Simulation summary

With vdW-DF-cx, we obtain for NbTa2S6 [P-31m] a volume of 18.7 Å³ per atom. Calculations on TiW7S16 [R3m] with HSE06+D3 yield a density of 7.67 g/cm³ and an energy above competing phases of 54 meV/atom. With r²SCAN+rVV10, we obtain for Pb3TiO5 [P21] a density of 8.02 g/cm³, an energy above competing phases of 47 meV/atom and a cohesive energy of 5.13 eV/atom. Experimentally, SnSe (Fm-3m) has a volume of 27.27 Å³/atom (diffraction). Calculations on alpha-tin selenide [Pnma] with r²SCAN+rVV10 yield a volume of 27.2 Å³ per atom. With r²SCAN+rVV10, we obtain for PdCoTi4 [P4/mmm] a shear modulus of 70 GPa and a Young's modulus of 181 GPa. With the RPA on the rivals' mixture (on r²SCAN's orbitals), we obtain for W3B2 [P4/mbm] an energy above the rivals' mixture by the RPA of 36 meV per atom. Calculations on B1 holmium monotelluride with r²SCAN+rVV10 yield a density of 8.60 g/cm³ and a states at Fermi level of 0.532 per eV per atom. With r2SCAN meta-GGA, we obtain for PbAl7Cu24 [Imm2] a volume of 12.4 Å³ per atom. With learned potential, on a structure that it relaxed and DFT didn't, we obtain for the (10-10) surface of Zr5SnSb3 [P63/mcm] an adsorption energy of CO by a learned potential, on a structure that it relaxed and DFT didn't of -2.46 eV. With r2SCAN meta-GGA, we obtain for NbTaO4 [I4_1] a shear modulus of 100 GPa and a Young's modulus of 259 GPa. Calculations on NiZn7Mg24Te32 [R3m] with r²SCAN+rVV10 yield a calculated band gap of 0.89 eV. With derived from HSE06, and from the study of self-trapping (r²SCAN, with the carrier's self-interaction removed), with any spin-orbit correction, we obtain for TiGa2O5 [Cmcm] a calculated band gap, with any spin-orbit shift, less the depth of the self-trapped hole's level of 2.78 eV. With r2SCAN meta-GGA, we obtain for C15 HfCo2 [Fd-3m] a mean energy of a set of vacancies of 2.14 eV. Calculations on the tricadmium silicate (101) surface [P4/nmm] with band alignment (HSE06, as a correction to r²SCAN) yield a barrier for electrons from InP by HSE06 of -0.19 eV, a barrier for holes from InP by HSE06 of 1.35 eV and a limiting barrier from InP by HSE06 at the most stable face of -0.19 eV. Calculations on Hg3SbO7B [Pna2_1] with r2SCAN meta-GGA yield a formation energy of -1.04 eV per atom. As measured, Nb4GaS8 (F-43m) has a volume of 19.14 Å³/atom (293 K, diffraction). With r2SCAN meta-GGA, we obtain for Nb4GaS8 [F-43m] a volume of 19.4 Å³ per atom. Calculations on Ag7ZnP8O28 [C2] with HSE06 hybrid DFT yield a calculated band gap of 2.02 eV. With HSE06 hybrid DFT, we obtain for Na2Mg5(PO4)4 [P-1] a calculated least direct gap of 7.03 eV. With an optimally tuned hybrid (PBE-based, with a spin-orbit correction), we obtain for SnHgRb2Te4 [I-42m] a calculated excess of the least direct gap over the band gap, by the optimally tuned hybrid of 0.52 eV. Calculations on a Be(i) center in gamma-Nb4N3 with r2SCAN meta-GGA yield a volume that one added Be atom takes up of 6.7 Å³ and a change of the cell's net moment with one Be atom added of 0.00 μB. Calculations on the MgCu2O3 (001) surface [Pmmn] with r2SCAN meta-GGA yield an ionization potential of 3.71 eV. Calculations on yttrium hafnate pyrochlore with r2SCAN meta-GGA yield a formation energy of -3.85 eV per atom. With r²SCAN+rVV10, we obtain for Zr3In2Te6 [C2/m] an elongation of the equilibrium shape of 1.02, a flatness of the equilibrium shape of 1.504, a share of the equilibrium shape on its main form of face of 34 %, a mean surface energy of the equilibrium shape of 0.35 J/m², a formation energy of a 5 nm particle of -0.722 eV per atom and a sphericity of the equilibrium shape of 0.87. With the study of doping limits (r²SCAN, against HSE06's band edges), we obtain for ZnAs2 [P21/c] a n-type doping limit below the conduction-band bottom of -0.41 eV and a p-type doping limit above the valence-band top of -0.77 eV. With r²SCAN+rVV10, we obtain for the Be2Ge2As3P (11-1) surface [C2] (against: GaAs) a semilocal ionisation energy of 5.24 eV and a semilocal electron affinity of 4.35 eV. With HSE06 hybrid DFT, we obtain for silver(II) nitrate [C2/c] a calculated least direct gap of 1.54 eV and a calculated band gap with spin-orbit coupling of 1.54 eV. With r2SCAN meta-GGA, we obtain for Hf3CdC2 [P63/mmc] a density of 11.70 g/cm³, an energy above competing phases of -8 meV/atom, a cohesive energy of 6.71 eV/atom and a states at Fermi level of 0.27 per eV per atom. Calculations on CdCa2Te3 [Cc] with r²SCAN+rVV10 yield a volume of 40.5 Å³ per atom. Calculations on HfGd2O5 [Cmcm] with HSE06 hybrid DFT yield a formation energy of -3.58 eV per atom. With r2SCAN meta-GGA, we obtain for the Ni2La3Si3 (010) surface [Cmcm] (no spin) a work function of 3.01 eV. Calculations on Y2Hf2N3 [C2/m] with r²SCAN+rVV10 yield a shear modulus of 116 GPa and a Young's modulus of 282 GPa. Calculations on VBa2O4 [I4/mmm] with r²SCAN+U yield a calculated band gap of 1.17 eV.